AlGaN3Sb (Cc) | GGA-PBEsol | ρ_calc: 5.478 g/cm3 | mean distance to the closest neighbouring atom: 1.904 Å | a: 9.754 Å | lattice parameter b: 6.344 Å | c lattice constant: 5.104 Å | cell angle beta (conventional cell): 90.08 °
AsHg2I (R3m) | GGA-PBEsol | ρ_calc: 7.500 g/cm3 | mean distance to the closest neighbouring atom: 2.674 Å | a: 4.499 Å | c lattice constant: 22.85 Å | mean distance d_avg of the 4 nearest atoms from the I site: 3.126 Å
Cu2S (Pn-3m) | r²SCAN | ρ_calc: 4.466 g/cm3 | mean distance to the closest neighbouring atom: 2.126 Å | a: 4.910 Å | mean distance d_avg of the 4 nearest atoms from the S site: 2.126 Å [measured: Cu2S (phase not stated): density 5.8 g/cm³ (298 K)]
Sb3ScSe3Te3 (R3m) | PBE+D3(BJ) | ρ_calc: 6.098 g/cm3 | mean distance to the closest neighbouring atom: 2.888 Å | a: 4.087 Å | c lattice constant: 58.17 Å | mean distance d_avg of the 6 nearest atoms from the Sc site: 2.842 Å
Ga2Y (P6/mmm) | GGA-PBEsol | ρ_calc: 6.210 g/cm3 | mean distance to the closest neighbouring atom: 2.660 Å | a: 4.187 Å | c lattice constant: 4.021 Å | mean distance d_avg of the 12 nearest atoms from the Y site: 3.144 Å [measured: a = 4.217, c = 4.111 Å (diffraction)]
Li2ZrWO6 (P4/m) | GGA-PBEsol | ρ_calc: 5.503 g/cm3 | mean distance to the closest neighbouring atom: 2.020 Å | a: 5.423 Å | c lattice constant: 3.950 Å | mean distance d_avg of the 6 nearest atoms from the Zr site: 2.063 Å
CaF3K (Pm-3m) | r²SCAN | ρ_calc: 2.608 g/cm3 | mean distance to the closest neighbouring atom: 2.396 Å | a: 4.426 Å | mean distance d_avg of the 12 nearest atoms from the K site: 3.130 Å [measured: CaF3K (Pnma): density 2.67 g/cm³ (single crystal, laser host, lightly Yb-doped)]
HfO6Pb2Ti (Fm-3m), -2.25% equibiaxial strain in (001) | GGA-PBEsol | ρ_calc: 9.734 g/cm3 | mean distance to the closest neighbouring atom: 2.108 Å | shortest bond length from Ti to its first coordination sphere: 1.903 Å | maximum first-shell Ti–neighbour separation r_max: 1.995 Å | out-of-plane strain normal to (001): 1.627 %
ε-CoSi, +1% [001] uniaxial strain | GGA-PBE | ρ_calc: 6.623 g/cm3 | mean distance to the closest neighbouring atom: 2.318 Å | shortest bond length from Co to its first coordination sphere: 2.318 Å | maximum first-shell Co–neighbour separation r_max: 2.739 Å | average transverse strain: -0.278 % [measured: unstrained CoSi (FeSi type, P213): density 6.506 g/cm³]
Cd3SeTe2 (P-3m1) | GGA-PBEsol | ρ_calc: 7.299 g/cm3 | mean distance to the closest neighbouring atom: 2.917 Å | a: 4.136 Å | c lattice constant: 10.31 Å | mean distance d_avg of the 6 nearest atoms from the Cd site: 2.943 Å
O2Si (P213), -2.4% [110] uniaxial strain | GGA-PBEsol | ρ_calc: 2.232 g/cm3 | mean distance to the closest neighbouring atom: 1.615 Å | shortest bond length from O to its first coordination sphere: 1.605 Å | maximum first-shell O–neighbour separation r_max: 1.622 Å | average transverse strain: -0.401 % [measured: unstrained O2Si (hexagonal quartz-like): density 2.65 g/cm³]
N4Zr3 (Fd-3m) | GGA-PBEsol | ρ_calc: 5.840 g/cm3 | mean distance to the closest neighbouring atom: 2.123 Å | a: 9.085 Å | average Zr-site bond length (first coordination sphere): 2.174 Å [measured: N4Zr3 (phase not stated): density 5.9 g/cm³]